Computed values

[CHGNet 0.3.0 (machine-learned potential)] GaAlP2 (P3m1), (11-20) surface, 9.6 Å film: surface energy = 0.45 J/m2
[r2SCAN+rVV10] HfTiS2Se2 (Pm), neutral V(S) defect (next to 2 Hf and 1 Ti), 24-atom cell, from the pure elements (remark: doubtful: it includes the strain energy of another functional's geometry): formation energy = 3.54 eV
[DFT (PBEsol)] rocksalt scandium antimonide (Fm-3m), (001) face, 5.9 Å film (remark: doubtful): density of states within about 0.2 eV of the Fermi level = 0.155 states/eV per atom
[r2SCAN meta-GGA] SnSiO4 (Cmmm), In(Sn) defect, 1 in 4: calculated widest gap near the Fermi level = 3.054 eV, calculated gap between filled and empty levels = 0.000 eV
[DFT (PBEsol)] pseudocubic cadmium indium selenide, Cl(Se) defect, 1 in 16: substitution energy = 0.25 eV
[DFT (PBE)] GeTe, sheet: electron affinity = 3.38 eV
[DFT-LDA] Si6C4SnGe (P1): volume = 13.2 Å³/atom
[LAK] zincblende cadmium telluride (F-43m), (110) face, 4.7 Å film: ionization potential = 5.58 eV [measured: ionisation energy = 5.8 eV ((110) face)]
[rev-vdW-DF2] TaInPI (P3m1), 2D sheet, 1 layer: mean distance to the nearest neighbour = 2.619 Å, height between the outermost atoms = 6.113 Å, lattice constant a = 3.498 Å
[DFT (PBEsol)] ilmenite CdSnO3 (R-3), (0001) surface, 20.0 Å film: mean distance to the nearest neighbour = 2.091 Å, distance between the film's outermost nuclei = 17.96 Å, shortest distance between two atoms = 2.044 Å
[r2SCAN meta-GGA] CoPt (P2/m), (001) face, 6.5 Å film: calculated band gap = 0.00 eV [measured: bulk CoPt (phase not stated): band gap = 0 eV (metallic, no gap)]
[DFT (PBEsol)] Ti8Si7Ge (P2/m): density of states within about 0.4 eV of the Fermi level = 0.631 states/eV per atom
[PET-OMat-S (machine-learned potential)] MnFe2 (Cmmm), (010) face, 6.0 Å film: surface energy = 2.49 J/m2
[DFT (PBEsol)] AuCu3-type ScIn3, (111) face, 7.7 Å film: surface energy = 0.78 J/m2
[DFT-LDA] Ruddlesden-Popper barium orthoplumbate (I4/mmm): calculated smallest direct gap = 1.657 eV
[PBE+D3(BJ)] InGaSSe (R3m), 2D sheet, 3 layers: electron effective mass = 0.17 m_e
[SevenNet-l3i5 (machine-learned potential)] ScInGa2O6 (R3): volume = 11.3 Å³/atom
[PBE+D3] SbAsP2 (P1), 2D sheet, 2 layers (remark: doubtful): ionization potential = 3.78 eV
[DFT (PBE)] WMoSi2 (P-6m2), neutral V(Si) defect, 36-atom cell: density of states within about 0.4 eV of the Fermi level = 0.508 states/eV per atom
[DFT (PBE)] cubic perovskite potassium manganese fluoride (Pm-3m): largest spin moment on one atom = 4.476 μB [measured: ordered moment = 5.1 μB (perovskite, for Mn, neutron diffraction)]
[PET-OMAD-S (machine-learned potential)] galena (lead sulfide) (Fm-3m), P(S) defect, 1 in 16: substitution energy = 1.51 eV
[LAK] CaCuO2 (P4/mmm): density of states within about 0.4 eV of the Fermi level = 0.168 states/eV per atom
[r2SCAN+D3(BJ)] Nb2SeS3Br4 (Cm), 2D sheet, 2 layers: electron effective mass = 0.96 m_e
[HSEsol] TaVO5 (Pmn21), (100) surface, 9.4 Å film: calculated smallest direct gap = 3.211 eV